Computed values

Task: estimate the r2SCAN+rVV10 result for Ba$_5$Ga$_4$Te$_4$S$_7$ (Imm2).
Answer: rate of change of the band gap with pressure 7.0 meV/GPa, calculated derivative of the band gap with respect to ln V -0.27 eV, calculated change in the smallest direct energy gap per unit volumetric strain -0.27 eV and inverse volume compressibility 38.7 GPa

Q: What does r2SCAN+U give for Ag$_2$MnF$_8$ (C2/m)?
A: The rate of change of the band gap with pressure is -28.4 meV/GPa, the calculated derivative of the band gap with respect to ln V is 1.21 eV, the calculated change in the smallest direct energy gap per unit volumetric strain is 1.18 eV, the d ln μ/d ln V of the magnetic moment μ is 0.16 and the inverse volume compressibility is 42.6 GPa.

Q: What does r2SCAN+U give for Ca$_2$ZrVO$_6$ (C2/m)?
A: The rate of change of the band gap with pressure is -7.4 meV/GPa, the calculated derivative of the band gap with respect to ln V is 1.30 eV, the calculated change in the smallest direct energy gap per unit volumetric strain is 1.08 eV, the d ln μ/d ln V of the magnetic moment μ is 0.44 and the inverse volume compressibility is 177 GPa.

Task: estimate the r2SCAN+rVV10 result for Rb$_2$Pt$_3$S$_4$ (Fmmm).
Answer: rate of change of the band gap with pressure -46.1 meV/GPa, calculated derivative of the band gap with respect to ln V 1.30 eV, calculated change in the smallest direct energy gap per unit volumetric strain 1.44 eV and inverse volume compressibility 28.1 GPa

Q: What does r2SCAN+U give for Ba$_2$CeNbO$_6$ (C2/m)?
A: The rate of change of the band gap with pressure is -37.2 meV/GPa, the calculated derivative of the band gap with respect to ln V is 4.88 eV, the calculated change in the smallest direct energy gap per unit volumetric strain is 4.83 eV, the d ln μ/d ln V of the magnetic moment μ is 0.04 and the inverse volume compressibility is 131 GPa.

Task: estimate the r2SCAN+rVV10 result for ZnSnSbP (I2$_1$2$_1$2$_1$).
Answer: rate of change of the band gap with pressure 45.0 meV/GPa, calculated derivative of the band gap with respect to ln V -2.73 eV, calculated change in the smallest direct energy gap per unit volumetric strain -2.73 eV and inverse volume compressibility 60.6 GPa

Task: estimate the r2SCAN+U result for SrGeMoO$_5$ (C2/c).
Answer: rate of change of the band gap with pressure -9.7 meV/GPa, calculated derivative of the band gap with respect to ln V 1.11 eV, calculated change in the smallest direct energy gap per unit volumetric strain 0.77 eV, d ln μ/d ln V of the magnetic moment μ 0.09 and inverse volume compressibility 114 GPa

Q: What does r2SCAN+U give for Fe$_2$Mo$_3$O$_8$ (Cmc2$_1$)?
A: The rate of change of the band gap with pressure is -18.0 meV/GPa, the calculated derivative of the band gap with respect to ln V is 3.21 eV, the calculated change in the smallest direct energy gap per unit volumetric strain is 3.30 eV, the d ln μ/d ln V of the magnetic moment μ is 0.05 and the inverse volume compressibility is 178 GPa.
As measured, Fe2Mo3O8 (P63mc) has a bulk modulus of 138.4 GPa (295 K, synchrotron powder XRD in a diamond anvil cell).

Q: What does r2SCAN+rVV10 give for K3Sb (P63/mmc)?
A: The rate of change of the band gap with pressure is 112 meV/GPa, the calculated derivative of the band gap with respect to ln V is -1.56 eV, the calculated change in the smallest direct energy gap per unit volumetric strain is -1.72 eV and the inverse volume compressibility is 13.9 GPa.

Task: estimate the r2SCAN+rVV10 result for SrSnTe$_2$ (R$\bar{3}$m).
Answer: rate of change of the band gap with pressure -17.5 meV/GPa, calculated derivative of the band gap with respect to ln V 0.71 eV, calculated change in the smallest direct energy gap per unit volumetric strain 0.71 eV and inverse volume compressibility 40.4 GPa

Q: What does r2SCAN meta-GGA give for Na$_2$Pd(SeO$_4$)$_2$ (P$\bar{1}$)?
A: The rate of change of the band gap with pressure is -6.5 meV/GPa, the calculated derivative of the band gap with respect to ln V is 0.19 eV, the calculated change in the smallest direct energy gap per unit volumetric strain is 0.19 eV and the inverse volume compressibility is 29.3 GPa.

Q: What does r2SCAN meta-GGA give for tetragonal double perovskite Sr$_2$ZnWO$_6$?
A: The rate of change of the band gap with pressure is -14.1 meV/GPa, the calculated derivative of the band gap with respect to ln V is 2.12 eV and the inverse volume compressibility is 151 GPa.

Q: What does r2SCAN meta-GGA give for orthorhombic Cu$_2$ZnSiS$_4$?
A: The rate of change of the band gap with pressure is 57.7 meV/GPa, the calculated derivative of the band gap with respect to ln V is -5.00 eV, the calculated change in the smallest direct energy gap per unit volumetric strain is -5.00 eV and the inverse volume compressibility is 86.6 GPa.

Q: What does r2SCAN meta-GGA give for Ca$_2$Mg$_2$As$_2$O (I4/mmm)?
A: The rate of change of the band gap with pressure is -21.8 meV/GPa, the calculated derivative of the band gap with respect to ln V is 1.55 eV, the calculated change in the smallest direct energy gap per unit volumetric strain is 1.10 eV and the inverse volume compressibility is 70.9 GPa.

Task: estimate the r2SCAN+rVV10 result for C4H6Cl4N2Te (P-1).
Answer: rate of change of the band gap with pressure -126 meV/GPa, calculated derivative of the band gap with respect to ln V 1.30 eV, calculated change in the smallest direct energy gap per unit volumetric strain 1.27 eV and inverse volume compressibility 10.3 GPa

Q: What does r2SCAN+rVV10 give for NH$_4$AgMoS$_4$ (I$\bar{4}$)?
A: The rate of change of the band gap with pressure is -5.4 meV/GPa, the calculated derivative of the band gap with respect to ln V is 0.11 eV, the calculated change in the smallest direct energy gap per unit volumetric strain is 0.10 eV and the inverse volume compressibility is 20.5 GPa.

Q: What does r2SCAN+rVV10 give for NbS2Cl2 (C2/m)?
A: The rate of change of the band gap with pressure is -43.2 meV/GPa, the calculated derivative of the band gap with respect to ln V is 1.03 eV, the calculated change in the smallest direct energy gap per unit volumetric strain is 1.03 eV and the inverse volume compressibility is 23.8 GPa.

Q: What does r2SCAN+U give for CaCo$_2$F$_6$ (P$\bar{3}$1m)?
A: The rate of change of the band gap with pressure is -11.2 meV/GPa, the calculated derivative of the band gap with respect to ln V is 0.90 eV, the calculated change in the smallest direct energy gap per unit volumetric strain is 0.90 eV, the d ln μ/d ln V of the magnetic moment μ is 0.00 and the inverse volume compressibility is 80.6 GPa.

Q: What does r2SCAN+U give for NiNb$_2$O$_6$ (P4$_2$/mnm)?
A: The rate of change of the band gap with pressure is 16.1 meV/GPa, the calculated derivative of the band gap with respect to ln V is -3.18 eV, the calculated change in the smallest direct energy gap per unit volumetric strain is -4.18 eV, the d ln μ/d ln V of the magnetic moment μ is 0.09 and the inverse volume compressibility is 197 GPa.

Q: What does r2SCAN meta-GGA give for AgPd(CO$_3$)$_2$ (P$\bar{1}$)?
A: The rate of change of the band gap with pressure is -32.1 meV/GPa, the calculated derivative of the band gap with respect to ln V is 2.39 eV, the calculated change in the smallest direct energy gap per unit volumetric strain is 2.18 eV, the d ln μ/d ln V of the magnetic moment μ is -0.15 and the inverse volume compressibility is 74.4 GPa.

Q: What does r2SCAN meta-GGA give for ZnV$_2$O$_6$ (P$\bar{1}$)?
A: The rate of change of the band gap with pressure is 5.6 meV/GPa, the calculated derivative of the band gap with respect to ln V is -0.51 eV, the calculated change in the smallest direct energy gap per unit volumetric strain is 1.71 eV and the inverse volume compressibility is 90.0 GPa.
Experimentally, ZnV2O6 (monoclinic ambient phase, C2/m) has a bulk modulus of 129 GPa (300 K, high-pressure synchrotron powder XRD).

Q: What does r2SCAN meta-GGA give for BaSr$_4$Ti$_5$O$_{15}$ (P4/mmm)?
A: The rate of change of the band gap with pressure is 11.1 meV/GPa, the calculated derivative of the band gap with respect to ln V is -2.09 eV and the inverse volume compressibility is 187 GPa.

Q: What does r2SCAN meta-GGA give for CuCrHfS4 (Imma)?
A: The rate of change of the band gap with pressure is -27.9 meV/GPa, the calculated derivative of the band gap with respect to ln V is 2.56 eV, the calculated change in the smallest direct energy gap per unit volumetric strain is 2.56 eV, the d ln μ/d ln V of the magnetic moment μ is 0.44 and the inverse volume compressibility is 91.6 GPa.

Task: estimate the r2SCAN+rVV10 result for C$_{12}$H$_{10}$Li$_2$N$_4$O$_{10}$ (P2$_1$/m).
Answer: rate of change of the band gap with pressure -39.2 meV/GPa, calculated derivative of the band gap with respect to ln V 1.00 eV, calculated change in the smallest direct energy gap per unit volumetric strain 0.91 eV and inverse volume compressibility 25.6 GPa

Q: What does r2SCAN meta-GGA give for V3SiS6 (P63/mcm)?
A: The rate of change of the band gap with pressure is -12.9 meV/GPa, the calculated derivative of the band gap with respect to ln V is 0.88 eV, the calculated change in the smallest direct energy gap per unit volumetric strain is -3.89 eV, the d ln μ/d ln V of the magnetic moment μ is 1.54 and the inverse volume compressibility is 68.5 GPa.

Task: estimate the r2SCAN+rVV10 result for NaGdSe$_2$ (R$\bar{3}$m).
Answer: rate of change of the band gap with pressure -51.1 meV/GPa, calculated derivative of the band gap with respect to ln V 2.15 eV, calculated change in the smallest direct energy gap per unit volumetric strain 2.15 eV, d ln μ/d ln V of the magnetic moment μ 0.01 and inverse volume compressibility 42.0 GPa

Task: estimate the r2SCAN+rVV10 result for Pr$_6$CoBr$_{10}$ (P$\bar{1}$) (remark: 4f levels left out; 4f moments left out).
Answer: rate of change of the band gap with pressure -41.6 meV/GPa, calculated derivative of the band gap with respect to ln V 0.75 eV, calculated change in the smallest direct energy gap per unit volumetric strain 0.52 eV, d ln μ/d ln V of the magnetic moment μ 0.68 and inverse volume compressibility 17.9 GPa

Q: What does r2SCAN meta-GGA give for K$_2$Na$_2$Eu$_4$Ta$_2$O$_{13}$ (C2/c)?
A: The rate of change of the band gap with pressure is 5.5 meV/GPa, the calculated derivative of the band gap with respect to ln V is -0.48 eV, the calculated change in the smallest direct energy gap per unit volumetric strain is -0.51 eV, the d ln μ/d ln V of the magnetic moment μ is 0.11 and the inverse volume compressibility is 87.6 GPa.

Q: What does r2SCAN+rVV10 give for Ag$_3$(PF$_6$)F$_2$ (C222)?
A: The rate of change of the band gap with pressure is -171 meV/GPa, the calculated derivative of the band gap with respect to ln V is 2.67 eV, the calculated change in the smallest direct energy gap per unit volumetric strain is 2.67 eV and the inverse volume compressibility is 15.7 GPa.

Q: What does r2SCAN meta-GGA give for RhSnF$_6$ (P$\bar{1}$)?
A: The rate of change of the band gap with pressure is 15.2 meV/GPa, the calculated derivative of the band gap with respect to ln V is -0.41 eV, the calculated change in the smallest direct energy gap per unit volumetric strain is -0.17 eV, the d ln μ/d ln V of the magnetic moment μ is 0.07 and the inverse volume compressibility is 26.9 GPa.

Q: What does r2SCAN meta-GGA give for Al$_5$C$_3$N (P6$_3$/mmc)?
A: The rate of change of the band gap with pressure is 0.2 meV/GPa, the calculated derivative of the band gap with respect to ln V is -0.04 eV, the calculated change in the smallest direct energy gap per unit volumetric strain is 0.11 eV and the inverse volume compressibility is 180 GPa.

Task: estimate the r2SCAN+rVV10 result for C$_4$H$_6$N$_{11}$NaO$_2$ (C2/c).
Answer: rate of change of the band gap with pressure -153 meV/GPa, calculated derivative of the band gap with respect to ln V 2.86 eV, calculated change in the smallest direct energy gap per unit volumetric strain 3.39 eV and inverse volume compressibility 18.7 GPa